DFT results

Q: What does SevenNet-0 (machine-learned potential) give for Ti3Ru5Al2 (P4/mmm)?
A: The lowest optical phonon at the zone centre (negative if imaginary) is 57.83 cm⁻¹.

Task: estimate the r2SCAN+D4 result for 3R-LaCuO2 ((10-10) biaxial strain, ε_∥ = +1.6%, ε_⊥ = 0) (remark: doubtful).
Answer: hole mass (harmonic mean over directions) 2.105 m_e

Task: estimate the rVV10 result for C10H8N3O6V (C2).
Answer: formation energy -0.64 eV per atom

Task: estimate the PBEsol+DMFT result for Ag2Sb2MnSe6 (C2/m).
Answer: largest lasting moment of a d shell in the paramagnet 4.357 μB and largest instantaneous moment of a d shell 4.418 μB

Task: estimate the PBEsol result for MnRu2In3 (P4/mmm) (remark: without LO-TO splitting).
Answer: highest zone-center phonon frequency 209 cm⁻¹

Task: estimate the r2SCAN result for LaSc2Si4 (Immm) (-0.5% biaxial strain in the (001) plane).
Answer: lattice constant a 3.814 Å, lattice constant b 4.203 Å, lattice constant c 17.03 Å, density 4.151 g/cm³, mean distance to the nearest neighbour 2.588 Å and shortest distance from Sc to its first shell of neighbours 2.731 Å

Q: What does PBEsol give for BaCdAsF (P4/nmm) (+1.5% strain along [001], no Poisson relaxation)?
A: The lowest optical phonon at the zone centre (negative if imaginary) is 55.70 cm⁻¹.

Task: estimate the r2SCAN-L result for Ba2SiO4 (P21/m) (biaxial ε_∥ = -1.2%, (100) plane) (remark: doubtful).
Answer: hole mass (harmonic mean over directions) 5.346 m_e

Task: estimate the r2SCAN result for Ti5Cd3 (Cmmm).
Answer: volume 18.1 Å³ per atom

Q: What does PBEsol give for Cs2KGaF6 (Fm-3m) (+3% uniaxial strain along [001], other dimensions held) (remark: doubtful)?
A: The hole mass (harmonic mean over directions) is 9.284 m_e.

Task: estimate the HSE06 result for TaRh2Al5 (I4/mmm) (P = 6 GPa).
Answer: volume 14.1 Å³ per atom

Q: What does r2SCAN give for La4NiPdN4 (Cmmm) (biaxial ε_∥ = +2.4%, (001) plane)?
A: The volume is 18.0 Å³ per atom.

Task: estimate the SevenNet-0 (machine-learned potential) result for Y3Co7Pt2 (R-3m).
Answer: lowest optical phonon at the zone centre (negative if imaginary) 57.67 cm⁻¹

Q: What does AM05 give for La3FeAl2O9 (Cmmm) (under uniaxial strain of -1.6% in the [010] direction)?
A: The calculated band gap is 0.00 eV.

Task: estimate the MACE-MPA-0 (machine-learned potential) result for Ti2PtAl3 (R-3m).
Answer: bulk modulus 154 GPa

Q: What does HSE06 give for Pb2HgO2Cl2 (C2/m) (-1.2% biaxial strain in the (010) plane)?
A: The calculated smallest direct gap is 3.190 eV and the median energy of the optical transitions is 7.409 eV.

Task: estimate the r2SCAN result for MgCd3SeTe3 (R3m).
Answer: hole mass (harmonic mean over directions) 0.275 m_e

Q: What does MACE-MPA-0 (machine-learned potential) give for MnAuF6 (R-3) (remark: doubtful: it relaxed to a cell whose proportions differ from the given one's by over 8%)?
A: The volume is 16.1 Å³ per atom.

Task: estimate the LDA result for Ru2Mn (P-3m1) (cell parameters taken from Fe2Mn).
Answer: orbital moment of the most magnetic element 0.006 μB

Q: What does MACE-MPA-0 (machine-learned potential) give for Y3AlO6 (R3) (P = 12 GPa)?
A: The volume is 12.1 Å³ per atom.

Q: What does PBEsol give for MgAuSb (F-43m) (biaxial ε_∥ = +2%, (001) plane)?
A: The lowest optical phonon at the zone centre (negative if imaginary) is 117.0 cm⁻¹.

Q: What does optB86b-vdW give for Ca2MnO3Br (P4/nmm) (remark: not the ground state)?
A: The net magnetic moment is 0.57 μB per atom.

Task: estimate the HSE06 result for Au2CdGeS4 (Pmn21) (+1.6% biaxial strain in the (100) plane, other dimensions held).
Answer: calculated smallest direct gap 2.366 eV

Q: What does HSE06 give for MnIn (P4/mmm)?
A: The formation energy is -0.02 eV per atom.

Task: estimate the HSE06 result for KTlO (C2/m).
Answer: volume 24.0 Å³ per atom
Measurements on KTlO (C2/m) find a volume of 23.41 Å³/atom (diffraction).

Task: estimate the PBEsol+DMFT result for RuAlO3 (R-3).
Answer: largest lasting moment of a d shell in the paramagnet 0.581 μB, largest instantaneous moment of a d shell 1.385 μB and mass enhancement of the quasiparticles 1.818

Q: What does HSE06 give for Rh6CoNiAl8 (I4/mmm) (biaxial ε_∥ = +3%, (001) plane)?
A: The calculated band gap is 0.00 eV.

Q: What does HSE06 give for AgAlS2 (P3m1)?
A: The volume is 18.4 Å³ per atom.
In experiments on it, the volume is 18.14 Å³/atom (diffraction).

Q: What does DD-r2SCANH give for Mg2C (Fm-3m)?
A: The calculated smallest direct gap is 2.571 eV.

Q: What does B3PW91 give for Zr3PtS6Se2 (P3m1) (biaxial ε_∥ = -1.5%, (0001) plane) (remark: doubtful: the step to a band edge, which was taken from another method's bands, may not hold here)?
A: The calculated band gap is 1.31 eV.

Q: What does PBEsol give for TaNbWMo (F-43m)?
A: The elastic constant C44 is 70.23 GPa, the Poisson's ratio (Hill average) is 0.346, the longitudinal speed of sound in a polycrystal is 5.091 km/s, the transverse speed of sound in a polycrystal is 2.468 km/s and the elastic Debye temperature is 324.9 K.

Task: estimate the PET-OMat-S (machine-learned potential) result for Hf2FeN (P63/mmc).
Answer: elastic constant C44 69.19 GPa, Poisson's ratio (Hill average) 0.276, longitudinal speed of sound in a polycrystal 4.577 km/s, transverse speed of sound in a polycrystal 2.547 km/s and elastic Debye temperature 346.9 K